DFT results

| compound | symmetry | functional | result | measured |
|---|---|---|---|---|
| BiSr6Sb2As | P21/c, no. 14 | r2SCAN+rVV10 | effective mass of electrons at an angle of 8° to the crystallographic c axis 0.18 mₑ; electron m* (∥ b) 0.20 mₑ; effective electron mass at 8° to the a* axis 0.21 mₑ | - |
| Ru2Mg2As | P4/mbm, no. 127 | r2SCAN | ΔHf -0.30 eV atom⁻¹ | - |
| Gd6BCl12 | R-3, no. 148 | HSE06 | calculated Eg^dir 0.59 eV | - |
| STO | Imma, no. 74 | HSE06 | calculated Eg^dir 3.38 eV; calculated E_gap with SO coupling 3.36 eV | SrTiO3 (cubic perovskite, Pm-3m): smallest direct gap 3.77 eV (single crystal, 300 K, spectroscopic ellipsometry); SrTiO3 (perovskite): band gap 3.2 eV (indirect, approximate) |
| Al2In4La3 | C2/m, no. 12 | r2SCAN | C11 115 GPa; C12 35.7 GPa; C13 20.0 GPa; C22 131 GPa; C23 38.3 GPa; C33 120 GPa | - |
| SnAu3La | Cmcm, no. 63 | r2SCAN | mean Bader effective charge QB of La 1.71 e; mean Bader effective charge QB of Au -0.80 e; mean Bader effective charge QB of Sn 0.70 e | - |
| IrNiTi2 | Fmmm, no. 69 | r2SCAN | calculated density 10.1 g cm⁻³ | - |
| Yb5Si3O12S | P63/m, no. 176 | r2SCAN | volume magnetization μ0M 0.17 T; spin polarization of the density of states at the Fermi level -95 % | - |